AgNi<sub>2</sub>VS<sub>4</sub> (P-42m, no. 111) / r²SCAN+rVV10 / V/N: 20.1 Å³ per atom
Pb2Sn2SeTe3 (R3m) / PBEsol0 / V/N: 30.9 Å³ per atom
La<sub>6</sub>Cu<sub>3</sub>Ni (Amm2, no. 38), ε_[010] = +0.5%, uniaxial / DFT (PBEsol) / V/N: 24.9 Å³ per atom
Ta<sub>3</sub>Nb<sub>2</sub>Au (P4/mmm, no. 123) / r²SCAN+SOC / V/N: 17.8 Å³ per atom
TaAgCo2 (P4/mmm) / DFT-LDA / V/N: 13.1 Å³ per atom
MgCu<sub>2</sub>SnSSe<sub>3</sub> (Cm, no. 8) / BEEF-vdW / V/N: 24.4 Å³ per atom
La<sub>2</sub>O<sub>3</sub> (R-3c, no. 167) / AM05 / V/N: 17.4 Å³ per atom; vs experiment: La2O3 (Ia-3): volume = 18.62 Å³/atom (diffraction)
TlHfS<sub>2</sub>Cl (P2<sub>1</sub>/m, no. 11), ε_[010] = +3%, uniaxial / DFT (PBEsol) / V/N: 25.8 Å³ per atom